Computed values

| Compound | Space group | System | Method | Result | experiment |
|---|---|---|---|---|---|
| Co2NiSi6 | Immm | at 8 GPa | SCAN | density of states within about 0.2 eV of the Fermi level 0.192 states/eV per atom | - |
| strontium ruthenium lead oxide Sr₂RuPbO₆ | I4/m | - | LDA | magnetic moment 0.22 μB/atom | - |
| sodium antimony disulfide (NaSbS₂) | R-3m | - | MACE-MPA-0 (machine-learned potential) | bulk modulus 41 GPa | - |
| Ge₂InSbTe₅ | Cm | (100) plane strained biaxially by +4.5% | TASK | electron effective mass 0.16 m_e | - |
| α-iron | - | - | CHGNet 0.3.0 (machine-learned potential) | volume 11.5 Å³/atom | volume = 11.64 Å³/atom (10 K, diffraction) |
| beta-InSe | P63/mmc | - | rev-vdW-DF2 | volume 30.1 Å³/atom | - |
| InGaAlP3 | Cm | -0.8% biaxial strain in the (100) plane | MACE-MPA-0 (machine-learned potential) | volume 22.4 Å³/atom | - |
| titanium orthosilicate (TiSiO₄) | F-43m | - | rigid-ion Morse (force field) | lowest optical phonon at the zone centre (negative if imaginary) 79.52 cm⁻¹ | - |